Calculated properties

According to DFT (PBEsol), CaZrPd4Bi2 (space group R-3m) (at 2 GPa) has a volume of 19 Å³ per atom.

When unstrained Bi2Ba2O2Se3 (P21/c) is measured, the volume is 26.45 Å³/atom (295 K, diffraction). According to PET-MAD-S 1.6 (machine-learned potential), Bi2Ba2O2Se3 (space group C2/m, monoclinic) (ε_[010] = -0.75%, uniaxial) has a volume of 27 Å³ per atom.

According to DFT (PBEsol), Sn2Ge3 (space group Cm) (+1.5% biaxial strain in the (001) plane) has a volume of 28 Å³ per atom.

According to PBE+rVV10L, MoZrN2 (space group R-3m, rhombohedral) has a volume of 11 Å³ per atom.

At the PET-MAD-S 1.6 (machine-learned potential) level, InCuNF (space group P3m1, trigonal) shows a volume of 15 Å³ per atom.

According to DFT (PBE), Al3Ti2C4 (space group P6_3/mmc, hexagonal) has a volume of 11 Å³ per atom.

According to PET-OMat-S (machine-learned potential), B2 ScAl (space group Pm-3m) has a volume of 19 Å³ per atom.

At the optB88-vdW level, ZrSSe (space group C2/m) shows a volume of 24 Å³ per atom.

According to MACE-MPA-0 (machine-learned potential), Sn2CdMgO6 (space group R3, rhombohedral) (biaxially strained by -2% in the (0001) plane) has a volume of 12 Å³ per atom.

At the PET-OMAD-S (machine-learned potential) level, HfZrTi2Mo2N6 (space group Pm) (-1% biaxial strain in the (001) plane) shows a volume of 10 Å³ per atom.

At the DFT (r2SCAN) level, Sc3AlN4 (space group Cmmm) (+1% uniaxial strain along [001]) shows a volume of 11 Å³ per atom.

According to DFT (r2SCAN), Hf2Ag (space group I4/mmm) has a volume of 20 Å³ per atom.

According to GFN1-xTB (tight binding), Ga4NAs3 (space group Cmmm, orthorhombic) (at 4 GPa) has a volume of 16 Å³ per atom.

According to DFT (PBEsol), vanadium(III) oxyfluoride (space group P2_1/c, monoclinic) has a volume of 10 Å³ per atom.

According to PET-OMat-S (machine-learned potential), ordered Si0.5Sn0.5 (space group R3m, rhombohedral) has a volume of 28 Å³ per atom.

According to MACE-MPA-0 (machine-learned potential), GaInSc2O6 (space group R3, rhombohedral) (biaxially strained by +0.5% in the (0001) plane) has a volume of 12 Å³ per atom.

In experiments on CuInSe2 (I-42d), the volume is 24.30 Å³/atom (293 K, diffraction). According to DFT (PBEsol), chalcopyrite CuInSe2 (space group I-42d) has a volume of 24 Å³ per atom.

At the PET-MAD-S 1.6 (machine-learned potential) level, ordered Sn0.5Si0.5O2 (space group Pmma, orthorhombic) (at 6 GPa) shows a volume of 21 Å³ per atom.

According to DFT (PBEsol), Al5ZnCu3Mn3 (space group P4mm, tetragonal) (ε_[100] = -0.8%, uniaxial) has a volume of 13 Å³ per atom.

At the MACE-MPA-0 (machine-learned potential) level, TiHfPbCaO6 (space group Pm, monoclinic) shows a volume of 13 Å³ per atom.

According to DFT (PBE), LiTaS3 (space group R3c) has a volume of 19 Å³ per atom.

According to PBE+D3, GaIn2Sb3 (space group C222_1, orthorhombic) has a volume of 34 Å³ per atom.

According to SevenNet-l3i5 (machine-learned potential), Ni6Si2Ge (space group P-6, hexagonal) (at 15 GPa) has a volume of 11 Å³ per atom.

According to PET-OMAD-S (machine-learned potential), ordered GaP0.25As0.75 (space group R3m, rhombohedral) has a volume of 22 Å³ per atom.

According to PET-OMAD-S+D3(BJ) (machine-learned potential), zirconium diselenide (space group P-3m1, trigonal) has a volume of 23 Å³ per atom.

At the DFT (PBEsol) level, BiLiBr6 (space group R-3, rhombohedral) shows a volume of 28 Å³ per atom.

At the DFT (LDA) level, scandium tantalate (space group P-4m2, tetragonal) shows a volume of 10 Å³ per atom.

At the DFT (PBEsol) level, HgCd4SSe4 (space group R3m, rhombohedral) (at 2 GPa) shows a volume of 27 Å³ per atom.

At the optB88-vdW level, WNbS4 (space group P-6m2) (at 1.5 GPa) shows a volume of 19 Å³ per atom.

At the rigid-ion Morse (force field) level, Al4ZnMgO8 (space group F-43m, cubic) (ε_[001] = -3%, uniaxial) shows a volume of 9 Å³ per atom.

Measurements on CrP (Pnma) find a volume of 12.47 Å³/atom (diffraction). According to DFT (PBEsol), CrP (space group P63/mmc) (started as NiAs type) has a volume of 12 Å³ per atom.

As measured, unstrained WN2 (R-3m) has a volume of 13.18 Å³/atom (diffraction). According to PET-MAD-S 1.6 (machine-learned potential), tungsten dinitride (space group Fd-3m, cubic) (ε_[001] = +1.5%, uniaxial) has a volume of 26 Å³ per atom.